{"formula": "CdCu2SiS4", "sg": "I-42m, #121", "xc": "HISS", "calculated lowest direct band-gap energy E_dir [eV]": 2.875, "directional harmonic mean hole mass ⟨1/mh*⟩⁻¹ [mₑ]": 0.612, "experiment": "CdCu2SiS4 (Pmn21): band gap 2.52 eV (powder, UV/Vis/NIR diffuse reflectance)"}
{"formula": "TaIrCoAl", "sg": "R3m", "xc": "HSE12", "calculated max. energy gap near EF [eV]": 1.342, "calculated highest occupied to lowest unoccupied eigenvalue gap [eV]": 1.342, "maximum local spin moment [μ_B]": 1.884}
{"formula": "(111)-oriented cubic HfCs2Br6 surface", "case": "t_film = 12.4 Å", "xc": "r²SCAN", "VBM depth below vacuum [eV]": 6.6}
{"formula": "Mg4CoIr3Sn4", "sg": "I-42m", "xc": "PBEsol+DMFT", "largest persistent d-electron local moment in the paramagnet [μ_B]": 0.288, "largest instantaneous d-shell magnetic moment [μ_B]": 1.389, "m*/m_band": 1.169}
{"formula": "HfTi3C2N2", "sg": "P4mm", "case": "(110) surface, 10.9 Å film", "xc": "vdW-DF-C09", "calculated band gap [eV]": 0.0}
{"formula": "Ir3S8", "sg": "R-3", "xc": "HISS", "electronic DOS in a window of about ±0.4 eV centered on the Fermi energy [states/eV per atom]": 0.168}
{"formula": "Ni2PtAuBi6", "sg": "Pm", "xc": "GGA-PBEsol", "volume [Å³ per atom]": 23}
{"formula": "Rb2SrCdAs2", "sg": "P-4m2", "case": "Ga substituting for Cd, 1 in 4", "xc": "HSE06", "calculated max. energy gap near EF [eV]": 0.737, "calculated highest occupied to lowest unoccupied eigenvalue gap [eV]": 0.000}